DFT results

With PET-OMat-S+D3(BJ) (machine-learned potential), we obtain for In6Ga6S6TeSe5 in P31m an atomic volume of 26 Å^3/atom.
With EAM (force field), we obtain for orthorhombic CoNiCuAl3 in Amm2 an atomic volume of 13 Å^3/atom.
With PET-OMAD-S (machine-learned potential), we obtain for monoclinic Li2Au5 in C2/m an atomic volume of 16 Å^3/atom.
With PET-OMAD-S (machine-learned potential), we obtain for InAlPAs in Cm an atomic volume of 24 Å^3/atom.
With PBEsol, we obtain for monoclinic Pb2SnSeTe2 in Cm an atomic volume of 31 Å^3/atom.
With MACE-MPA-0 (machine-learned potential), we obtain for trigonal copper iron selenide (CuFeSe2) in P3m1 an atomic volume of 21 Å^3/atom. Experiment gives CuFeSe2 (P-42c) a volume of 21.12 Å³/atom (diffraction).
Calculations on trigonal Pd6SiGe2 in P3 with PBE yield an atomic volume of 15 Å^3/atom.
Calculations on rhombohedral FePtSi4 in R-3m with PBEsol yield an atomic volume of 14 Å^3/atom.